- CdCu2HfSe2Te2 (space group Fmm2, #42), ε_biax = +1% in the (001) plane, all other strains zero: r2SCAN calculated band gap 0.94 eV
- GaMoSb (space group I4mm, #107), cell parameters taken from MoAlSb: r2SCAN+D3(BJ)+SOC calculated band gap 0.00 eV
- AsSbSr (space group P3m1, #156), cell parameters taken from BaSbAs: r2SCAN calculated band gap 0.00 eV
- CdF6Tl (space group P-1, #2): HSE06+D3(BJ) calculated band gap 0.00 eV
- Ga2AlAs3 (space group P3m1), at 2 GPa: LDA calculated band gap 0.79 eV
- AsGa4P2Sb (space group P-4m2, #115): PBE0 calculated band gap 2.01 eV
- Ca3GaO (space group Pm-3m, #221): HSE06 calculated band gap 0.00 eV
- MnO (space group F-43m, #216): HSE06 (remark: doubtful) calculated band gap 0.26 eV; vs measured: MnO (Fm-3m): band gap = 4.1 eV (powder, O K-edge x-ray emission and absorption)